Calculated properties

According to PBEsol, CuNi4FeS8 in F-43m, #216 (+2% strain along [111], no Poisson relaxation) has a density of states within about 0.4 eV of the Fermi level of 0.602 states/eV per atom, an energy relative to the unstrained cell of 3.258 meV/atom and a uniaxial stress, positive in tension of 3.610 GPa.

According to AM05, ScPb2SbO6 in Imm2, #44 ((100)-plane biaxial strain: -2.4%) has a hole mass (harmonic mean over directions) of 0.619 m_e.

At the HSE06 level, Ga5ScN6 in R3, #146 shows a calculated smallest direct gap of 3.428 eV.

According to r2SCAN, LiAsSe2 in C2/m has a shortest distance from Li to another atom of 2.768 Å.

At the revPBE level, a sheet of NbSe2 (on the lattice of MoSe2) shows a lowest optical phonon at the zone centre (negative if imaginary) of 125.8 cm⁻¹.

According to PET-OMAD-S+D3(BJ) (machine-learned potential), ScInO3 in R3c, #161 ((10-10)-plane biaxial strain: -1.5%) has a volume of 11.8 Å³/atom.

According to PBE, YSc3AlN5 in Cm, #8 has a calculated smallest direct gap of 1.224 eV.

According to r2SCAN, RbPb2AsBr2 in P-6m2, #187 has a bulk modulus of 29 GPa.

According to PBE+D3(BJ), Al4Te2SeS in P31m has a volume of 26.5 Å³/atom.

At the rev-vdW-DF2 level, In2NP in P-6m2, #187 shows a mean Fermi velocity of 2.234 10⁵ m/s.

At the PBE+U level, KMnMo2O8 in C2/m shows a volume of 17.6 Å³/atom.

According to PBE, PbMg2SSe2 in P-3m1, #164 (lattice fixed to that of PbCd2SSe2) has a lowest optical phonon at the zone centre (negative if imaginary) of 46.30 cm⁻¹.

At the PBE level, Fe2Co3Ni in Cm, #8 ((100)-plane biaxial strain: +1.5%) shows a volume of 11.5 Å³/atom.

At the SevenNet-0+D3(BJ) (machine-learned potential) level, Hf5S6Se4 in P3m1 (-2% biaxial strain in the (0001) plane) shows an energy relative to the unstrained cell of 8.159 meV/atom and a mean in-plane stress, positive in tension of -2.996 GPa.

According to MACE-MPA-0 (machine-learned potential), Mg2BiCl in R3m, #160 (remark: without LO-TO splitting) has a highest zone-center phonon frequency of 249 cm-1.

At the LDA level, Ta5NbN3 in Cm, #8 ((001)-plane biaxial strain: +1%) shows a density of states within about 0.2 eV of the Fermi level of 0.357 states/eV per atom, an energy relative to the unstrained cell of 3.923 meV/atom and a mean in-plane stress, positive in tension of 4.686 GPa.

At the LDA level, CdI2-type HfSe2 shows a lowest optical phonon at the zone centre (negative if imaginary) of 101.2 cm⁻¹.

At the PBEsol level, Pb3SeTe2 in P-6m2, #187 shows a formation energy of -0.37 eV/atom.

According to PBEsol, WMo2N3 in P-6m2, #187 ((11-20)-plane biaxial strain: +1%) has a density of states within about 0.4 eV of the Fermi level of 0.468 states/eV per atom, an energy relative to the unstrained cell of 4.711 meV/atom and a mean in-plane stress, positive in tension of 7.648 GPa.

According to r2SCAN, a sheet of ZnSn3O4 has a hole mass (harmonic mean over directions) of 4.969 m_e.

According to r2SCAN, anatase-type ZrO2 has a mean electron effective mass of 0.66 m_e.

At the r2SCAN level, hexagonal Na3Sb shows a volume of 29.0 Å³/atom. When it is measured, the volume is 29.48 Å³/atom (diffraction).

According to PBE+U, EuAg2O2 in I41/amd, #141 has a largest spin moment on one atom of 6.720 μB.

According to PBE+U, Na2LiVO3 in Pnnm, #58 has a largest spin moment on one atom of 1.750 μB.

At the SevenNet-l3i5 (machine-learned potential) level, Ga2AlAs3 in Imm2, #44 ((001)-plane biaxial strain: -1%) shows a lowest optical phonon at the zone centre (negative if imaginary) of 78.16 cm⁻¹.

According to MACE-MPA-0 (machine-learned potential), ecandrewsite (ZnTiO3) (+2.4% equibiaxial strain in (11-20), other strain components zero) has an energy relative to the unstrained cell of 13.68 meV/atom and a mean in-plane stress, positive in tension of 8.034 GPa.

At the PET-OMAD-S (machine-learned potential) level, Ti2ZrVSi4 in Pmmm shows a bulk modulus of 135 GPa.

At the GFN1-xTB (tight binding) level, W4S7Se in Pm (+0.5% uniaxial strain along [010]) shows a volume of 17.3 Å³/atom.

According to HSE03, MnTe2 in Pa-3 has a largest spin moment on one atom of 1.241 μB. In experiments on it, the ordered moment is 4.28 μB (for Mn, at 4 K).

At the r2SCAN+D3(BJ) level, orthorhombic SiS2 in Ibam, #72 (remark: doubtful: it includes the strain energy of another functional's geometry) shows a formation energy of -0.81 eV/atom. When it is measured, the formation enthalpy is -250.6 kJ/mol, or -0.8658 eV/atom (298 K).

According to r2SCAN, hexagonal ZnSe ((0001)-plane biaxial strain: +3%) has an energy relative to the unstrained cell of 15.86 meV/atom and a mean in-plane stress, positive in tension of 3.674 GPa.

At the r2SCAN level, dyscrasite (Ag3Sb) in Pmm2, #25 (-1.6% strain applied along the [100] axis) shows a longest distance from Sb to its first shell of neighbours of 3.138 Å and a mean transverse strain of 0.616 %.